Simulation summary

Formula	Symmetry	Case	Theory	Remark	Mean atomic volume [Å³/atom]	measured
ZnPb4Se5	R-3m	-	MACE-MPA-0 (machine-learned potential)	-	27.6	-
KNaPH	P3m1	-1.5% strain applied along the [11-20] axis	r²SCAN	-	22.8	-
CsAlSe2	Immm	pressurized to 8 GPa	LDA	-	24.6	-
LiLa2RuO6	P21/c	-1% uniaxial strain along [100]	PET-OMat-S+D3(BJ) (machine-learned potential)	-	12.2	unstrained LiLa2RuO6 (P21/c): volume = 12.20 Å³/atom (diffraction)
Pb3ZnSnS5	R3m	-	r²SCAN	-	24.7	-
MgPd5Ga2	I4/mmm	-	HISS	-	14.9	-
A15 V3Co	-	biaxially strained by -1% in the (110) plane	PET-OMat-S (machine-learned potential)	-	12.4	-
cubic PbMoO3	-	-	PET-MAD-S 1.6 (machine-learned potential)	-	12.7	-
Co2PtAl4	Imm2	-	GGA-PBEsol	-	13.2	-
Li8SnPbO8	Amm2	-	PET-OMAD-S+D3(BJ) (machine-learned potential)	-	10.2	-
Ti2MnPt2CoAl2	P-4m2	-	HSE	doubtful	13.8	-
Sr2WTiO6	C2/m	-2.4% strain applied along the [100] axis	HISS	-	11.9	-
rock-salt TaC	Fm-3m	-	r²SCAN	-	11.1	volume = 11.04 Å³/atom (diffraction)
In2Al4As5Bi	P3m1	-	GGA-PBEsol	-	26.0	-
Sc4CoAg3	P4/mmm	+2.4% strain applied along the [001] axis	GGA-PBEsol	-	18.2	-
CH3Cl	P21/c	-	rVV10	-	12.1	-